- MoSeTe (P-6m2), +1% biaxial strain in the (0001) plane: rev-vdW-DF2 computed direct band gap 0.502 eV
- AlSb (F-43m), +1.5% isotropic strain within the (110) plane: HSE06@PBE computed direct band gap 1.658 eV [lab value: unstrained AlSb (sphalerite, F-43m): smallest direct gap 2.38 eV]
- α-quartz SiO2 (P3_221), +1.5% [1-100] uniaxial strain: DFT-HSE06 computed direct band gap 7.857 eV [lab value: unstrained SiO2 (P42/mnm): optical gap 8.75 eV (single crystal, 290 K, optical absorption threshold)]
- Ba3ZrTi2O9 (Pmm2), at a pressure of 8 GPa: DFT-HSE06 computed direct band gap 3.952 eV
- HfO2 (P42/nmc), +3% uniaxial strain along [100]: GW (G0W0 from LDA) computed direct band gap 6.368 eV [lab value: unstrained HfO2 (phase not stated): smallest direct gap 5.9 eV]
- rock-salt ScN (Fm-3m): SCAN computed direct band gap 1.281 eV [lab value: smallest direct gap 2.1 eV (rock-salt)]
- cubic GaAs: GW (G0W0 from PBE) computed direct band gap 0.580 eV [lab value: band gap 1.42 eV (sphalerite, 298 K)]
- HfSSe, isolated sheet: DFT (LDA) computed direct band gap 1.435 eV
- chalcopyrite CuInSe2 (I-42d): DFT-HSE06 computed direct band gap 0.737 eV [lab value: band gap 1.02 eV (chalcopyrite, approximate)]
- Sc3In3AlN7 (Cm), +1% isotropic strain within the (001) plane: PBE+rVV10L computed direct band gap 1.366 eV
- CdZnSSe (Cm), -3% isotropic strain within the (010) plane: HSE06@PBE computed direct band gap 2.073 eV [lab value: Cd0.5Zn0.5S0.5Se0.5 (wurtzite, P63mc): band gap 2.45 eV (film, 300 K, optical transmission)]
- Nb4SiTe4, sheet: PBE0@PBE (remark: doubtful: the step to a band edge, which was taken from another method's bands, may not hold here) computed direct band gap 0.943 eV
- GaB2N2P (P3m1), at the lattice parameters of AlB2N2P: PBE0 computed direct band gap 2.658 eV
- ZrSi5N8 (I-4), at the lattice parameters of GeSi5N8: PBE0@PBE computed direct band gap 5.678 eV
- Sn3S2Se4 (P3m1), +1.5% [1-100] uniaxial strain: PBE+D3 computed direct band gap 1.012 eV
- ScGaN2 (P3m1): LAK computed direct band gap 2.815 eV
- MoSSe, isolated sheet, in-plane strain: +6%, biaxial: DFT (LDA) computed direct band gap 0.949 eV
- CaTiO3 (R3m): B3LYP computed direct band gap 4.826 eV [lab value: CaTiO3 (orthorhombic perovskite, Pnma): smallest direct gap 3.5 eV (Gamma-Gamma, approximate)]
- Al2O3 (R-3): GW (G0W0 from PBE) computed direct band gap 8.508 eV [lab value: Al2O3 (α, R-3c): band gap 8.8 eV (300 K)]
- SnSiO4 (Cmmm), +1% [100] uniaxial strain: HSE06@PBE computed direct band gap 3.574 eV
- Ga3PAs2 (P6_3mc): revPBE computed direct band gap 0.910 eV
- ZrGeO4 (Cmmm): GW (G0W0 from PBE) computed direct band gap 2.821 eV
- GeTiO4 (F-43m): B3LYP computed direct band gap 6.269 eV
- Cs2SnI6 (Fm-3m), -2% uniaxial strain along [111]: PBE+D3(BJ) computed direct band gap 0.223 eV